HfTe2 (hafnium ditelluride) (No. 164), (0001) in-plane biaxial strain of +2%; rev-vdW-DF2; volume: 31.9 Å^3/atom
SrNi2Ge2 (No. 139); GGA-PBEsol; density: 6.708 g/cc; average distance from each atom to its closest neighbor: 2.530 Å; length of lattice vector a: 4.128 Å; cell parameter along the c axis: 10.18 Å; ⟨d_NN⟩ (Sr site, 18-fold coordination): 3.306 Å; vs expt.: a = 4.16, c = 10.187 Å (ThCr2Si2-type body-centered tetragonal, X-ray powder diffraction)
Be4TiV (F-43m), +2.4% biaxial strain in the (110) plane, other dimensions held; GGA-PBEsol; net magnetization: 0.39 μB/atom
MgZnO2 (No. 156), (0001) in-plane biaxial strain of +2%; GW (G0W0@PBE); computed lowest direct bandgap: 3.511 eV; vs expt.: MgZnO2 (alloy, P63mc): band gap = 4.5 eV (film)
Sc4InN5 (No. 166), (10-10) in-plane biaxial strain of +1.5%; GGA-PBE; computed electronic band gap: 0.42 eV
AlVAs2Br2 (No. 119), (001) in-plane biaxial strain of +3%; GGA-PBEsol (remark: doubtful); D(E) averaged from about 0.2 eV below to about 0.2 eV above E_F: 1.089 states/eV per atom; strain energy: 17.61 meV per atom; mean biaxial stress (tension positive): 3.807 GPa
c-Zr3N4 (I-43d); r²SCAN; computed electronic band gap: 1.01 eV; vs expt.: band gap = 1.6 eV (cubic (c-Zr3N4))
Fe2PtNi (No. 99), [001] axis strained uniaxially by +3%; MACE-MPA-0 (machine-learned potential); strain energy: 7.226 meV per atom; uniaxial stress σ (positive in tension): 5.912 GPa